{"compound": "HfTiAs", "space_group": "I4/mmm", "method": "PBEsol", "V/N [A^3/atom]": 16.8}
{"compound": "ZnO", "space_group": "Pnma", "method": "r2SCAN", "V/N [A^3/atom]": 12.1, "experiment": "ZnO (P63mc): volume = 11.90 Å³/atom (293 K, diffraction)"}
{"compound": "Pb8PdAg", "space_group": "C222", "method": "PBEsol", "V/N [A^3/atom]": 27.4}
{"compound": "InPtMg", "space_group": "F-43m", "method": "r2SCAN+D3(BJ)-ATM", "V/N [A^3/atom]": 20.8}
{"compound": "Ba2CN2I2", "space_group": "C2/m", "method": "r2SCAN", "V/N [A^3/atom]": 30.2}
{"compound": "Al2SrBa", "space_group": "Cmcm", "method": "PBEsol", "V/N [A^3/atom]": 38.2}
{"compound": "TiTa4NbGe3", "space_group": "R3", "method": "PET-OMat-S (machine-learned potential)", "V/N [A^3/atom]": 18.2}
{"compound": "AuIrTi4", "space_group": "P4/mmm", "method": "PET-MAD-S 1.6 (machine-learned potential)", "V/N [A^3/atom]": 16.3}
{"compound": "GaCo4Y4", "space_group": "C2/m", "method": "PBEsol", "V/N [A^3/atom]": 18.3}
{"compound": "GaAl3P3Bi", "space_group": "R3m", "method": "r2SCAN", "V/N [A^3/atom]": 23.0}
{"compound": "Ga3InP3As", "space_group": "Pm", "method": "PBEsol", "V/N [A^3/atom]": 22.0}
{"compound": "NiFeCu2Zr8", "space_group": "P422", "method": "MACE-MPA-0 (machine-learned potential)", "V/N [A^3/atom]": 18.9}
{"compound": "SnCs2Br4I2", "space_group": "I4/mmm", "method": "PBEsol", "V/N [A^3/atom]": 37.9}
{"compound": "Co2Sc5", "space_group": "C2/c", "method": "r2SCAN", "V/N [A^3/atom]": 19.6}
{"compound": "Pt3RhV2", "space_group": "Pmm2", "method": "PET-OMat-S (machine-learned potential)", "V/N [A^3/atom]": 14.5}
{"compound": "In4Sc2Te3S5", "space_group": "Pm", "method": "r2SCAN+D3(BJ)", "V/N [A^3/atom]": 27.7}
{"compound": "Ag3Cu3Sc4", "space_group": "Amm2", "method": "PBEsol", "V/N [A^3/atom]": 17.0}
{"compound": "ZnSiO3", "space_group": "Amm2", "method": "PBEsol", "V/N [A^3/atom]": 13.1, "experiment": "ZnSiO3 (C2/c): volume = 11.05 Å³/atom (diffraction)"}
{"compound": "Pd5Ge", "space_group": "C2/m", "method": "PET-MAD-S 1.6 (machine-learned potential)", "V/N [A^3/atom]": 14.9}
{"compound": "La8Bi2AsP3Te2", "space_group": "C2/m", "method": "HSE06", "V/N [A^3/atom]": 31.3}
{"compound": "Al2LiSc2", "space_group": "P4/mbm", "method": "GAM", "remark": "doubtful: it relaxed to a cell whose proportions differ from the given one's by over 8%", "V/N [A^3/atom]": 18.8}
{"compound": "Pt5Cr3", "space_group": "Cmmm", "method": "PET-OMat-S (machine-learned potential)", "V/N [A^3/atom]": 14.8}
{"compound": "Co5Fe", "space_group": "P-3m1", "method": "EAM (force field)", "V/N [A^3/atom]": 11.2}
{"compound": "Hg2STe", "space_group": "I-42d", "method": "Stillinger-Weber (force field)", "V/N [A^3/atom]": 29.1}